Simulation summary

GLLB-SC gives GeN₄Sn₂ (Pm, monoclinic) a calculated smallest direct gap of 1.673 eV.
HSE06@PBE predicts that KLaTe₂ (R-3m, rhombohedral) (uniaxial [1-100] strain of +2%) has a calculated smallest direct gap of 2.887 eV.
r2SCAN+D3(BJ) gives TeZn ((110) biaxial strain, ε = -3%) a calculated smallest direct gap of 1.925 eV. When unstrained TeZn (F-43m) is measured, the band gap is 2.39 eV (2 K).
HSE06@PBE gives BrRb (Pm-3m, cubic) ((001) biaxial strain, ε = +2%) a calculated smallest direct gap of 5.558 eV. In the lab, unstrained BrRb (rocksalt, Fm-3m) shows a band gap of 7.4 eV.
GW (G0W0@PBE) gives CLYC (Cl₆Cs₂LiY) a calculated smallest direct gap of 7.818 eV. In experiments on it, the band gap is 7.5 eV (estimate from optical spectroscopy).
DFT (LDA) gives a 2D sheet of MoSTe a calculated smallest direct gap of 1.405 eV.
DFT-PBEsol predicts that AlNbO₆Sr₂ (P4/mmm, tetragonal) ((100) biaxial strain, ε_∥ = -3%, ε_⊥ = 0) has a calculated smallest direct gap of 0.923 eV.
GW (G0W0@PBE) gives Al₂GaInN₄ (I-4, tetragonal) (under 5 GPa pressure) a calculated smallest direct gap of 3.481 eV.
PBE0@PBE predicts that AlGa₃N₄ (Cm, monoclinic) ((001) biaxial strain, ε = +2%) has a calculated smallest direct gap of 3.670 eV. In experiments on AlGa3N4 (alloy, P63mc), the band gap is 3.95 eV (film, 106 nm, 300 K, spectroscopic ellipsometry).
GFN1-xTB (tight binding) predicts that Mo₄S₅Se₃ (Pm, monoclinic) (remark: doubtful: it relaxed to a cell whose proportions differ from the given one's by over 8%) has a calculated smallest direct gap of 1.108 eV.
HSE06@PBE gives HfZrSi2O8 (Amm2) (at 6 GPa) a calculated smallest direct gap of 4.489 eV.
DFT-PBE gives AlBGa₂N₄ (Pm, monoclinic) a calculated smallest direct gap of 2.610 eV.
HSE06@PBE gives InTe (P6₃/mmc, hexagonal) ((0001) biaxial strain, ε = -2.4%) a calculated smallest direct gap of 1.322 eV. As measured, InTe (P63/mmc) has a band gap of 1.8 eV (film, 2 layers, scanning tunnelling spectroscopy).
PBE0@PBE gives Ba₂O₉SnSrZr₂ (P3m1, trigonal) ((0001) biaxial strain, ε_∥ = +2%, ε_⊥ = 0) a calculated smallest direct gap of 6.503 eV.
HSE06@PBE gives demicheleite-(Br) (BiBrS) a calculated smallest direct gap of 2.762 eV. Experiment gives BiBrS (Pnma) a smallest direct gap of 2.03 eV (film, photothermal deflection spectroscopy).
GW (G0W0@PBE) predicts that Ge₂O₆Sn (C2, monoclinic) ((010) biaxial strain, ε = +2%) has a calculated smallest direct gap of 4.805 eV.
HSE06@PBE predicts that Bi₃GeSbTe₇ (P3m1, trigonal) has a calculated smallest direct gap of 0.765 eV.
DFT-PBE predicts that Sr2ZrTiO6 (I4/m) (+1.5% biaxial strain in the (110) plane) has a calculated smallest direct gap of 2.577 eV.
DFT-PBE predicts that GaInO₃ (Cm, monoclinic) ((100) biaxial strain, ε = +3%) has a calculated smallest direct gap of 0.951 eV. Experimentally, unstrained GaInO3 (β-Ga2O3 type, C2/m) has a band gap of 3.3 eV (approximate).
GW (G0W0@PBE) predicts that 2H-SZn has a calculated smallest direct gap of 3.183 eV. Experimentally, SZn (P63mc) has a band gap of 3.91 eV (2H, 2 K, gap at Gamma).
DFT-HSE06 gives a 2D sheet of AsFPt (uniaxially strained in-plane by +3%, normal to a shortest lattice vector, remaining dimensions unchanged) a calculated smallest direct gap of 3.009 eV.
mBJ gives MgO₂Zn (Cm, monoclinic) a calculated smallest direct gap of 3.911 eV. As measured, MgO2Zn (alloy, P63mc) has a band gap of 4.5 eV (film).
DFT-r2SCAN predicts that Br₃CsCu₂ (Cmcm, orthorhombic) (uniaxial [010] strain of +1%) has a calculated smallest direct gap of 1.904 eV. In experiments on unstrained Br3CsCu2 (Cmcm), the optical gap is 3.89 eV (powder, photoluminescence excitation peak at room temperature).
HSEsol predicts that N₂OTi₂ (Cmc2₁, orthorhombic) (uniaxial [100] strain of -4.5%) has a calculated smallest direct gap of 3.180 eV.